Calculated properties

## orthorhombic rubidium germanium tribromide (RbGeBr3) (Pna21, no. 33), H_i center
r²SCAN+rVV10, against HSE06's band edges results
acceptor level position above Ev: 0.88 eV
depth of the defect's deepest level from the nearer band edge: 0.88 eV

## orthorhombic calcium magnesium silicide (CaMgSi) (Pnma, no. 62)
DFT (PBEsol) results
volume per atom: 22.3 A^3/atom
lab value: volume = 22.68 Å³/atom (100 K, diffraction)

## aluminum-doped 4H-SiC with a doping concentration of 10^20.1 cm⁻³, grown at 1800 °C and anion share 1
VASP (PBEsol with hybrid band edges) results
log10 of the hole concentration in cm⁻³: 17.60
log10 of the compensating charge density in e/cm³: 17.94
supersaturation expressed as a chemical potential difference: 0.192 eV

## hexagonal Pt2In2Sn (P63/mmc, no. 194)
DFT (LDA) results
density: 12.01 g/cm^3
total DOS at the Fermi energy: 0.30 per eV per atom

## NaLiF2 (R-3m)
DFT (r2SCAN) results
ΔHf: -3.02 eV per atom

## Lu3Si5 on silicon with a substrate doping of 3 × 10²⁰ cm⁻³
DFT (PBEsol) results
interfacial work of separation: 2.77 J m-2
Fermi level depth in the slab's bands: 0.017 eV

## trigonal ScTi10As12 (P3m1, no. 156), compare: mixture
BEEF-vdW results
E_f (BEEF-vdW): -0.821 eV per atom
BEEF-vdW ensemble standard deviation of the formation energy: 0.162 eV per atom
ensemble error estimate for the energy with respect to the mixture of competing phases: 11 meV/atom
fraction of the ensemble in which it is lower in energy than the mixture of competing phases: 0.0 %

## orthorhombic GaGe14VO32 (Cmmm, no. 65)
r²SCAN+rVV10 results
ΔHf: -1.95 eV per atom

## Zn2HfTiN4 (Pm)
DD-RSH-CAM with spin-orbit coupling results
calculated Eg^dir − Eg (DD-RSH-CAM): 0.13 eV

## La2CoGe (Pmmn)
DFT (r2SCAN) results
volume per atom: 26.2 A^3/atom

## triclinic Li6Al2TiO8 (P-1, no. 2)
DFT (r2SCAN) results
total magnetic moment per atom: 0.00 Bohr magnetons per atom

## orthorhombic La2Rh2Ga (Immm, no. 71)
DFT (r2SCAN) results
volume per atom: 22.1 A^3/atom

## rhombohedral TlAsO3 (R-3, no. 148)
DD-RSH-CAM results
calculated electronic band gap from the dielectric-dependent range-separated hybrid DD-RSH-CAM: 4.07 eV

## hexagonal HoAl3C3 (P63/mmc, no. 194)
DFT (r2SCAN) results
density: 5.40 g/cm^3
formation energy with respect to competing phases: -107 meV/atom

## trigonal Ba2LaPt2 (P-3m1, no. 164)
DFT (LDA) results
volume per atom: 34.2 A^3/atom

## NaCaVO4 (Cmcm)
DFT (r2SCAN) results
density: 3.05 g/cm^3
formation energy with respect to competing phases: 13 meV/atom
crystal binding energy relative to isolated atoms: 5.59 eV per atom